compound  space group  case  expt.  theory  remark  top optical phonon [cm-1]
alpha-GaCuO2  -  +1% biaxial strain in (10-10), no Poisson relaxation  unstrained GaCuO2 (rhombohedral delafossite, R-3m): highest zone-centre phonon = 729 cm⁻¹ (Raman spectroscopy)  HSE06 hybrid DFT  without LO-TO splitting  705
PtAu  Pm-3m  -  -  PET-OMat-S (machine-learned potential)  without LO-TO splitting  142